DFT results

crystal  space group  system  method  remark  result  lab value
ZrCl4  P2/c  at 1.5 GPa  PBE+D2  doubtful  hole conductivity effective mass (directional harmonic mean) 1.517 m_0  -
TiGe  F-43m  on the lattice of SnGe  DFT-PBEsol  -  calculated lowest direct bandgap 0.359 eV  -
tetragonal Co4 Hf4 Si7  No. 139  -3% isotropic strain within the (001) plane  DFT-r2SCAN  -  DOS within ~0.4 eV of EF 0.416 states/eV per atom; strain-induced change in total energy 39.38 meV/atom; mean in-plane normal stress in the tension-positive convention -16.09 GPa  -
cubic Ag1 Nb1  No. 221  -  DFT-PBEsol  -  mass density 9.582 g/cm³; nearest-neighbor distance averaged over all atoms 2.827 angstrom; length of lattice vector a 3.265 angstrom; shortest Ag nearest-neighbor distance 2.827 angstrom  -
monoclinic Al1 In2 P3  No. 9  -  DFT-PBEsol  -  length of lattice vector a 7.019 angstrom; unit cell dimension b 12.17 angstrom; c-axis length 7.018 angstrom; mass density 4.105 g/cm³; nearest-neighbor distance averaged over all atoms 2.425 angstrom; conventional unit cell angle β 109.4 °  -
antiperovskite Ti3InC  Pm-3m  -  DFT-PBEsol  -  mass density 6.061 g/cm³; nearest-neighbor distance averaged over all atoms 2.274 angstrom; length of lattice vector a 4.200 angstrom; mean Ti-site bond distance (CN = 2) 2.100 angstrom  a = 4.199 Å (perovskite)
trigonal Hf1 N6 Ru2 Zr3  No. 164  -  WC  -  DOS within ~0.4 eV of EF 0.476 states/eV per atom  -
tetragonal Ni1 Zr2  No. 140  P = 1.5 GPa  RPBE  -  DOS within ~0.2 eV of EF 1.008 states/eV per atom  -
ZnSnBr6  -  sheet, +4% biaxial strain in its plane  RPBE+D3  -  CBM depth below vacuum 5.3 eV  -
tetragonal Ge3 Si1  No. 115  -  DFT-PBEsol  doubtful: the gap is so narrow that the bands may be inverted  hole conductivity effective mass (directional harmonic mean) 0.085 m_0  -
monoclinic lead(II) metavanadate (PbV2O6)  No. 12  -  rev-vdW-DF2  -  length of lattice vector a 15.71 angstrom; unit cell dimension b 3.670 angstrom; c-axis length 9.468 angstrom; mass density 5.253 g/cm³; nearest-neighbor distance averaged over all atoms 1.806 angstrom; conventional unit cell angle β 110.2 °  PbV2O6 (Pnma): density 5.88 g/cm³
cubic caesium lead fluoride  -  -  DFT-PBEsol  -  mean atomic volume 22 A^3/atom  volume 22.12 Å³/atom (diffraction)